Simulation summary

Al$_{6}$Tl$_{4}$SiS$_{13}$ in I$\bar{4}$c2 / r²SCAN / mean atomic volume: 27.0 Å^3/atom
LaReO$_{7}$C in Pca2$_{1}$ / r2SCAN+rVV10 / mean atomic volume: 15.8 Å^3/atom
Ti2TaO2N3 in Cmcm / HSE06 / mean atomic volume: 11.7 Å^3/atom
Al$_{6}$CaSrLi$_{2}$N$_{8}$ in P4$_{2}$/m / r²SCAN / mean atomic volume: 11.3 Å^3/atom
tetradymite-type Sb$_{2}$Te$_{2}$Se in R$\bar{3}$m / r2SCAN+rVV10 / mean atomic volume: 31.2 Å^3/atom; vs experiment: volume = 30.32 Å³/atom (302 K, diffraction)
Zr$_{4}$SrN$_{6}$ in Cmcm / r²SCAN / mean atomic volume: 13.4 Å^3/atom
Zn$_{19}$AgGe$_{20}$N$_{40}$ in P1 / r²SCAN / mean atomic volume: 11.4 Å^3/atom
AgTa$_{5}$ in C2/m / r²SCAN / mean atomic volume: 17.9 Å^3/atom
AlNaTe$_{2}$ in I$\bar{4}$2d / r2SCAN+rVV10 / mean atomic volume: 33.0 Å^3/atom
Au$_{4}$SrBaO$_{8}$ in I$\bar{4}$ / r²SCAN / mean atomic volume: 14.7 Å^3/atom
EuRu2P2 in I4/mmm / r²SCAN / mean atomic volume: 17.4 Å^3/atom
BeB$_{2}$N$_{2}$ in R$\bar{3}$m / r2SCAN+rVV10 / mean atomic volume: 6.1 Å^3/atom
SnSi$_{15}$ in F$\bar{4}$3m / r²SCAN / mean atomic volume: 21.0 Å^3/atom
Mo$_{3}$Zn$_{2}$O$_{8}$ in P6$_{3}$mc / r2SCAN+U+rVV10 / mean atomic volume: 10.9 Å^3/atom; vs experiment: volume = 11.06 Å³/atom (293 K, diffraction)
otavite (cadmium(II) carbonate) / HSE06 / mean atomic volume: 11.6 Å^3/atom; vs experiment: volume = 11.39 Å³/atom (diffraction)
IrZnAl2 in Fm-3m / r2SCAN+rVV10 / mean atomic volume: 13.8 Å^3/atom
Mn$_{2}$CaP$_{2}$ in P$\bar{3}$m1 / r²SCAN / mean atomic volume: 19.4 Å^3/atom
Cu$_{7}$Se$_{4}$ in I4$_{1}$ / r²SCAN / mean atomic volume: 17.7 Å^3/atom
Ru$_{3}$TiGe$_{2}$ in P$\bar{3}$m1 / revTPSS / mean atomic volume: 13.6 Å^3/atom
PtCa$_{2}$ in I4/mcm / r2SCAN+rVV10 / mean atomic volume: 26.0 Å^3/atom
SnSi9 in I-4 / r²SCAN / mean atomic volume: 21.4 Å^3/atom
Mo$_{3}$W$_{5}$Zr$_{4}$ in R$\bar{3}$m / r²SCAN / mean atomic volume: 18.4 Å^3/atom
Bi$_{2}$Li$_{2}$RbSbSe$_{3}$S$_{3}$ in C2/m / r2SCAN+rVV10 / mean atomic volume: 27.1 Å^3/atom
Li2ZrO3 in C2/c / r²SCAN / mean atomic volume: 10.3 Å^3/atom